Simulation summary

Compound	Symmetry	measured	Theory	Remark	Theoretical band gap [eV]
geikielite (MgTiO3)	R-3	band gap 3.7 eV (298 K)	HSE06	-	5.31
NbV$_{2}$Mo$_{6}$	P$\bar{1}$, #2	-	r2SCAN	-	0.00
Sr$_{2}$CoPN	P2$_{1}$/m, #11	-	HSE06	-	1.99
MnAsSe	Pmn2$_{1}$, #31	-	HSE06	-	0.00
CoFePaO$_{6}$	P4$_{2}$nm, #102	-	r²SCAN+U	-	0.65
NpIBr3	Pmma	-	HSE06	-	1.70
Cs2ThO3	C2/m	-	HSE06	-	4.38
PbHfGeO$_{5}$	C2/c, #15	-	HSE06	-	4.32
Ca$_{2}$Pd$_{5}$Sn	I4mm, #107	-	HSE06	-	0.00
Co$_{2}$Sb$_{3}$	R$\bar{3}$c, #167	-	r2SCAN	-	0.00
calcium magnesium silicide	F$\bar{4}$3m, #216	CaMgSi (Pnma): band gap 0.26 eV (photoemission)	HSE06	-	1.08
Fe$_{2}$GaSi	P4/mmm, #123	-	r2SCAN	-	0.00
CsNdMo2O8	P-3m1	-	HSE06	4f levels left out	5.56
SrBiO$_{2}$I	Cmcm, #63	-	GW (G0W0@r²SCAN)	-	4.56
La$_{3}$Al$_{2}$TiO$_{9}$	C2/m, #12	-	HSE06	-	1.25
C$_{10}$H$_{12}$CuN$_{8}$S$_{2}$	P2$_{1}$/c, #14	-	HSE06	-	3.21
Rb4BiPa3O12	Im-3m	-	r2SCAN	-	1.88
barium zirconate	I4/mcm, #140	BaZrO3 (cubic perovskite, Pm-3m): band gap 4.74 eV (UV-visible transmittance)	GW (G0W0@r²SCAN)	-	5.20
Cs3PbCd2Cl9	P-3m1	-	HSE06	-	3.13
C$_{10}$H$_{15}$N$_{5}$O$_{2}$	P$\bar{1}$, #2	-	HSE06	-	3.95
bromine pentafluoride	Cmc2$_{1}$, #36	-	HSE06	-	5.27
CaCe(BO3)2	R-3	-	HSE06	-	3.64
Zn2V3O8	R-3m	-	HSE06	-	2.65
Fr$_{2}$SCl$_{6}$	Fm$\bar{3}$m, #225	-	HSE06	-	3.03